cubic intermetallic MgCo<sub>2</sub> in Fd-3m by DFT (PBEsol) => K<sub>0</sub> 138 GPa
B20 RuGe by r2SCAN meta-GGA => calculated E<sub>g</sub> (direct) 0.290 eV; vs observed: band gap 0.15 eV (B20 cubic, ceramic, electrical resistivity)
cubic BaWSe<sub>3</sub> (barium tungsten selenide) in Pm-3m by PET-OMat-S (machine-learned potential) => lowest optical phonon frequency at Γ (imaginary shown as negative) -34.32 cm-1
MnZnF4 in C2/c by r2SCAN meta-GGA (remark: doubtful: two programs disagree under PBEsol) => calculated E<sub>g</sub> 2.3 eV
monoclinic Ca<sub>2</sub>MnSbO<sub>6</sub> in C2/m, +2.4% shear strain between [001] and [010] by r²SCANh (remark: not the ground state) => magnetic moment per atom 0.4 Bohr magnetons per atom
La3CuO6 in P2/m by r2SCAN meta-GGA (remark: doubtful: two programs disagree under PBEsol) => calculated E<sub>g</sub> 1.0 eV
ZrNb2VN4 in P2/m, spins ferromagnetic by TM => DOS within ~0.4 eV of E<sub>F</sub> 0.490 states/eV per atom, DOS spin polarization near E<sub>F</sub> 23.88 %, max. atomic spin moment m<sub>s</sub> 1.618 μ_B
orthorhombic KAg<sub>2</sub>AsO<sub>4</sub> in I222 by r2SCAN meta-GGA (remark: without LO-TO splitting) => highest Γ-point phonon frequency 776 cm-1
triclinic C<sub>11</sub>H<sub>8</sub>BrN<sub>3</sub>O in P-1, at 2 GPa by RS-DDH => calculated E<sub>g</sub> (direct) 4.168 eV
rhombohedral ordered Mg<sub>0.5</sub>Zn<sub>0.5</sub>HfPt<sub>2</sub> in R-3m by PET-OMat-S (machine-learned potential) => average volume per atom 17 Å³/atom
orthorhombic SrNbNO<sub>2</sub> in Ima2 by HSE06 hybrid DFT => average volume per atom 13 Å³/atom
tetragonal EuCuSF in P4/nmm, +2% uniaxial strain along [001] by DFT (PBEsol) => mean strain normal to the load axis -0.620 %